BaPdCd [#129] / PBEsol / atomic volume 26.7 Å3/atom
Bi23CuAl8O48 [#1] / r²SCANh / atomic volume 15.3 Å3/atom
GeS [#159] / HSE06 / calculated energy gap 0.70 eV [lab value: GeS (orthorhombic layered, Pnma): band gap 1.69 eV (80 K, optical absorption)]
RbNa2LiSc4O8 [R3m] / HSE06 / net magnetization 0.00 μB/atom
Bi16O25 [#1] / r²SCAN / D_calc 8.91 g/cm³ / signed distance to the hull of all other phases (positive above) 23 meV atom⁻¹ / energy of cohesion 3.86 eV atom⁻¹
Pt6AlSn5 [#189] / r²SCAN / shear modulus 45 GPa / elastic modulus (E) 124 GPa
Cu2O(SeO3) [P213] / a learned potential, on slabs that it relaxed and DFT didn't / mean surface energy γ of the equilibrium morphology (slabs relaxed by ML force field, not by DFT) 0.82 J m-2 / fractional contribution of the dominant facet family to the Wulff surface area, using MLFF-relaxed rather than DFT-relaxed slabs 42 % / flatness of the Wulff polyhedron based on surface slabs relaxed only with a machine-learned force field 1 / elongation of the Wulff construction from slabs optimized with a machine learning interatomic potential but not with DFT 1 / Wulff shape sphericity (MLIP-relaxed slabs, no DFT relaxation) 0.95
Zr2Se [P4/nmm] / r²SCAN+rVV10 / formation energy from the elements -1.01 eV atom⁻¹
SrInNb2O6 [#225] / r²SCAN / B0 193 GPa
Nb4CrSi3 [#140] / r²SCAN / calculated energy gap 0.00 eV
ScInO3 [#73] / r²SCAN / D_calc 5.51 g/cm³ / signed distance to the hull of all other phases (positive above) 29 meV atom⁻¹ / energy of cohesion 5.81 eV atom⁻¹
In2SeS2 [#166], point defect Cl_S / derived from HSE06, and from a hydrogen-like model (on r²SCAN+rVV10's band mass), and from the study of a defect (r²SCAN+rVV10, against HSE06's band edges) / formation energy of the donor in its ionized state for EF at the bottom of the conduction band -0.06 eV
Ca3N2 [#12] / r²SCAN / D_calc 2.60 g/cm³ / signed distance to the hull of all other phases (positive above) 72 meV atom⁻¹ / energy of cohesion 4.05 eV atom⁻¹ [lab value: Ca3N2 (α, Ia-3): density 2.67 g/cm³ (X-ray)]
Ti8P9 [#12] / r²SCAN / D_calc 3.94 g/cm³ / signed distance to the hull of all other phases (positive above) 82 meV atom⁻¹ / energy of cohesion 5.15 eV atom⁻¹ / total DOS at the Fermi energy 0.41 per eV per atom
Li6InSn8Br24 [C2] / HSEsol / calculated energy gap 2.35 eV
MgGeO3 [R3c], (10-10) surface / r²SCAN / surface energy 1.58 J m-2
Hf5In2B8 [#187] / r²SCAN / shear modulus 103 GPa / elastic modulus (E) 260 GPa
CuIn(CO3)2 [R-3] / HSE06 / atomic volume 10.8 Å3/atom
Si2AsH4 [#148], (0001) face / r²SCAN / ionization potential (IP) 6.35 eV
CaIn2TeSe6 [#12] / r²SCAN+rVV10 / B0 35 GPa
Ge4V4Re2O25 [#2] / r²SCAN+rVV10 / B0 27 GPa
BaPdCl4 [#36] / HSE06 / calculated energy gap 3.07 eV
Y3RuO7 [#20] / r²SCAN / atomic volume 12.9 Å3/atom
Na2ScInSe4 [#166] / r²SCAN / atomic volume 23.5 Å3/atom
La4Ir9Si2 [P-3m1], (10-11) surface / r²SCAN+rVV10 / surface energy 2.08 J m-2
ordered In0.5Ga0.5F2 [#62], (010) face / r²SCAN (remark: may be polar) / surface energy 0.93 J m-2
Mo2Zn [#11] / r²SCAN / atomic volume 15.1 Å3/atom
Mg5RhPd5Bi [Pmmm] / r²SCAN / formation energy from the elements -0.58 eV atom⁻¹
BeAl2O4 [#148] / DD-RSH-CAM / calculated energy gap 9.14 eV [lab value: BeAl2O4 (Pnma): band gap 9.0 eV (single crystal, 300 K, estimate from VUV reflection and luminescence excitation spectra)]
Sr2TiGeO6 [#123] / HSE06 / calculated energy gap 3.33 eV
HfCd [#123] / r²SCAN / D_calc 11.31 g/cm³ / signed distance to the hull of all other phases (positive above) 16 meV atom⁻¹ / energy of cohesion 3.80 eV atom⁻¹ / total DOS at the Fermi energy 0.55 per eV per atom
Mg3Zn5Pt4O16 [#10], start: r²SCAN / GW (G₀W₀@r²SCAN) / calculated energy gap 3.00 eV